Ni2SiO4 (Pnma); r²SCAN+U (remark: the magnetic order is undecided); maximum local moment m_max: 1.72 Bohr magnetons; Js: 0.33 T; lowest energy among non-FM spin configurations, referenced to FM: -4 meV per magnetic atom; vs experiment: ordered moment 2.08 μB (for Ni, 2 K, neutron powder diffraction)